Computed values

- MgLa2Ga3 (P4/mmm, tetragonal): DFT-HSE06 density of states within about 0.2 eV of the Fermi level 0.480 states/eV per atom, shear modulus (Hill average) 31.55 GPa, Young's modulus (Hill average) 79.29 GPa, elastic constant C11 74.27 GPa, elastic constant C12 40.05 GPa, elastic constant C13 38.56 GPa
- LiScAuGa (F-43m, cubic): PET-MAD-S 1.6 (machine-learned potential) shear modulus (Hill average) 35.36 GPa, Young's modulus (Hill average) 94.16 GPa, elastic constant C11 112.0 GPa, elastic constant C12 83.48 GPa, elastic constant C44 63.81 GPa, Poisson's ratio (Hill average) 0.331
- Ba2AlGeP (P21/m): PET-OMAD-S (machine-learned potential) (remark: without LO-TO splitting) top optical phonon 336 cm-1
- TaW2Mo5 (I4/mmm, tetragonal): r²SCAN+SOC density of states within about 0.2 eV of the Fermi level 0.480 states/eV per atom
- Ca2Mg2Se3S (Amm2, orthorhombic): DFT-r2SCAN (remark: doubtful: the cell and its end members may not have kept one structure) energy of mixing from CaMgS2 and CaMgSe2 in the Cmcm structure 5.407 meV/atom
- La2S3 (R-3c, rhombohedral): optB88-vdW volume 30 Å³/atom; vs observed: La2S3 (Pnma): volume = 25.78 Å³/atom (diffraction)
- TaB3 (C2/m, monoclinic): HSE03+SOC density of states within about 0.2 eV of the Fermi level 0.140 states/eV per atom
- Mg2LaPd2 (I4/mmm): HSE03 calculated band gap 0.0 eV
- NbMo2Pt (P42/mmc, tetragonal): DFT-PBEsol volume 16 Å³/atom
- Fr2PIBr4 (I4mm, tetragonal): DFT-HSE06 calculated band gap 3.1 eV
- Sn4AsI5 (C2/m, monoclinic): DFT-r2SCAN energy of formation -0.5 eV/atom
- GaSF (R3m, rhombohedral), under an applied pressure of 6 GPa: DD-RSH-CAM calculated band gap 5.9 eV
- SbNbO4 (Cmc21, orthorhombic), ε_biax = +1.6% in the (001) plane, all other strains zero: DFT-PBEsol calculated band gap 2.1 eV; vs observed: unstrained SbNbO4 (Pna21): band gap = 3.1 eV (powder, diffuse reflectance)
- BaCdCu2Zn (I-4m2, tetragonal), using the BaCdAu2Zn cell parameters: DFT-HSE06 calculated band gap 0.0 eV
- BaMgPt2O6 (Amm2, orthorhombic): DFT-HSE06 calculated band gap 2.4 eV
- Zr6C2O (P-31m, trigonal): MACE-MPA-0 (machine-learned potential) lowest optical phonon at the zone centre (negative if imaginary) 130.8 cm⁻¹
- SrIrAl4Si2 (P4/mmm, tetragonal): PET-OMAD-S (machine-learned potential) lowest optical phonon at the zone centre (negative if imaginary) 95.93 cm⁻¹
- TaNb5N3 (Cm, monoclinic): DFT-PBEsol density of states within about 0.2 eV of the Fermi level 0.384 states/eV per atom, shear modulus (Hill average) 142.0 GPa, Young's modulus (Hill average) 364.6 GPa, Poisson's ratio (Hill average) 0.284, longitudinal speed of sound in a polycrystal 6.992 km/s, transverse speed of sound in a polycrystal 3.841 km/s
- Y3IrNi2Al3 (P-62m, hexagonal): SCAN (remark: doubtful: it includes the strain energy of another functional's geometry) energy of formation -0.8 eV/atom
- CsNaCrCl6 (P312, trigonal): DFT-PBEsol (remark: without LO-TO splitting) top optical phonon 335 cm-1
- Mo2SiC (Imm2): DFT-r2SCAN calculated band gap 0.0 eV
- BaSrPd2Al4 (Amm2, orthorhombic): DFT-PBEsol (remark: without LO-TO splitting) top optical phonon 314 cm-1
- Sr2Zn2O2SeTe (P3m1, trigonal): PET-OMat-S (machine-learned potential) (remark: without LO-TO splitting) top optical phonon 560 cm-1
- MgHgO2 (R-3m, rhombohedral): WC calculated band gap 1.7 eV